Computed values

1. Ge5Si3 (space group P3m1), at 1 GPa: GGA-PBE mean atomic volume 22.2 A^3/atom
2. C2Co6LiTi (space group P4/mmm, tetragonal): MACE-MPA-0 (machine-learned potential) elastic tensor component C44 49.18 GPa
3. ordered SnS0.375Se0.375Te0.25 (space group Pm, monoclinic): SevenNet-0 (machine-learned potential) (remark: doubtful: it includes the strain energy of another functional's geometry) ΔE_f -0.39 eV per atom
4. Ru2P (space group Pnma), +1% biaxial strain in the (001) plane: GGA-PBEsol a 5.884 angstrom, unit-cell parameter b 3.875 angstrom, lattice parameter c 6.849 angstrom, D_calc 9.917 g/cm^3, avg. NN distance r_NN 2.265 angstrom, minimum first-shell coordination distance d_min of Ru 2.254 angstrom; vs lab value: Ru2P (Pnma): a = 5.902, b = 3.859, c = 6.896 Å (diffraction, on the paper's own axes); unstrained Ru2P (Pnma): density 9.855 g/cm³ (x-ray)
5. S3SeSnTa (space group P3m1, trigonal): PBE+D3(BJ) electronic DOS in a window of about ±0.2 eV centered on the Fermi energy 0.350 states/eV per atom
6. ordered Ba0.5Sr0.5Hf0.5Ti0.5O3 (space group F-43m, cubic): GGA-PBE frequency of the lowest Γ-point optical mode (negative values denote imaginary frequencies) -67.92 cm⁻¹
7. CZn2 (space group Fm-3m, cubic): DFT-LDA Poisson's ratio (Voigt–Reuss–Hill average) 0.266, polycrystalline longitudinal sound velocity 6.274 km/s, polycrystalline transverse sound velocity 3.544 km/s, Debye characteristic temperature from elastic data 528.7 K
8. Co2Si2TiV (space group Pmc2_1, orthorhombic), uniaxial strain ∥ [001]: +2.4%: GGA-PBE longest Co bond length in the first coordination shell 2.864 angstrom, mean strain normal to the load axis -0.660 %
9. AuCa2N (space group Fm-3m, cubic), at p = 7.5 GPa: r²SCAN a 6.522 angstrom, D_calc 6.971 g/cm^3, avg. NN distance r_NN 2.824 angstrom, minimum first-shell coordination distance d_min of Ca 2.824 angstrom, longest Ca bond length in the first coordination shell 2.824 angstrom, ΔV/V_0 -8.414 %
10. AgCl6GaK2 (space group Fm-3m, cubic), -1% equibiaxial strain in (111): GGA-PBEsol calculated E_g (direct) 0.609 eV
11. B2GaN3 (space group Cmcm, orthorhombic): rev-vdW-DF2 (remark: doubtful) direction-averaged hole mass m_h (harmonic mean) 0.814 m_e
12. L12 Ni3Ge (space group Pm-3m), at 6 GPa: SCAN mean atomic volume 10.6 A^3/atom
13. ordered TlCl0.5I0.5, 2D sheet: PET-OMAD-S (machine-learned potential) (remark: without LO-TO splitting) ω_max(Γ) 145 cm⁻¹
14. MoN2Ti (space group P-3m1, trigonal), uniaxial strain ∥ [1-100]: +1%: GGA-PBE a 2.884 angstrom, lattice parameter c 5.562 angstrom, D_calc 7.165 g/cm^3, avg. NN distance r_NN 2.149 angstrom, minimum first-shell coordination distance d_min of N 2.134 angstrom, longest N bond length in the first coordination shell 2.197 angstrom
15. Ge2Si2TaW (space group Cm, monoclinic): PET-OMAD-S (machine-learned potential) mean atomic volume 14.6 A^3/atom
16. HgPt2S3 (space group P-3m1, trigonal): MACE-MPA-0 (machine-learned potential) elastic tensor component C44 0.93 GPa, Poisson's ratio (Voigt–Reuss–Hill average) 0.416
17. ordered AlTe0.5Se0.25S0.25 (space group P3m1, trigonal), +1.6% biaxial strain in (0001), no Poisson relaxation: PET-OMat-S+D3(BJ) (machine-learned potential) E_strain 4.297 meV/atom, average in-plane stress (tensile positive) 1.580 GPa
18. Ce3O8Zr (space group C2/c, monoclinic), +2.4% equibiaxial strain in (010): GGA-PBEsol (remark: doubtful) effective mass of electrons 8.64 m_e
19. Al2AsGa2N3 (space group Pm, monoclinic), uniaxial strain ∥ [100]: +1%: PET-OMAD-S (machine-learned potential) E_strain 0.930 meV/atom, uniaxial stress (+ tensile, − compressive) 2.174 GPa
20. zinc sulphide (space group P3m1, trigonal), uniaxial strain ∥ [1-100]: +1.6%: PET-OMat-S (machine-learned potential) mean atomic volume 20.4 A^3/atom; vs lab value: unstrained ZnS (8-layer polytype, P63mc): volume 19.71 Å³/atom (diffraction)
21. HgS2SeTa, 2D sheet: GGA-PBE VBM depth below vacuum 6.05 eV
22. AlB5N6 (space group P3m1, trigonal): PET-OMAD-S (machine-learned potential) Hill shear modulus 235.2 GPa, aggregate Young's modulus Y (VRH) 566.3 GPa, elastic tensor component C11 701.8 GPa, elastic tensor component C12 150.4 GPa, elastic tensor component C13 65.18 GPa, elastic tensor component C33 912.1 GPa
23. Mg3S2Se (space group Cm): SCAN (remark: doubtful) direction-averaged hole mass m_h (harmonic mean) 0.838 m_e
24. AlGaNP (space group Pmm2, orthorhombic), -0.5% equibiaxial strain in (010): DFT-LDA calculated band gap 0.00 eV
25. AlO6ScY2 (space group P4/mmm, tetragonal), keeping the La2ScAlO6 lattice: GGA-PBE (remark: doubtful) direction-averaged hole mass m_h (harmonic mean) 1.114 m_e
26. SrGdCuO4 (space group I4mm): GGA-PBEsol electronic DOS in a window of about ±0.2 eV centered on the Fermi energy 0.270 states/eV per atom, spin polarisation in the vicinity of the Fermi level 0.46 %, largest local magnetic moment (spin contribution) 6.781 μ_B
27. hexagonal boron nitride, at p = 2 GPa: GW (G₀W₀@LDA) calculated band gap 4.66 eV; vs lab value: BN (hexagonal, P63/mmc) at ambient pressure: band gap 5.96 eV
28. CdLi2S4Sn (space group I-42m, tetragonal): PBEsol+D3 ΔE_f -0.98 eV per atom
29. SnSi3O8 (space group C2/m), at 9 GPa: HSE calculated E_g (direct) 5.746 eV
30. Al2HfO6Pb (space group R32, rhombohedral): GGA-PBE D_calc 8.250 g/cm^3, avg. NN distance r_NN 1.992 angstrom, a 5.350 angstrom, lattice parameter c 13.05 angstrom, average distance from the Pb site to its 3 nearest neighbors 2.410 angstrom
31. ordered Si0.5Ge0.5 (space group Imm2, orthorhombic), -1.5% equibiaxial strain in (100): HSE06@PBE calculated E_g (direct) 1.549 eV
32. yttrium chloride (space group P6_3/m, hexagonal), uniaxial strain ∥ [0001]: -0.8%: GGA-PBEsol calculated E_g (direct) 3.934 eV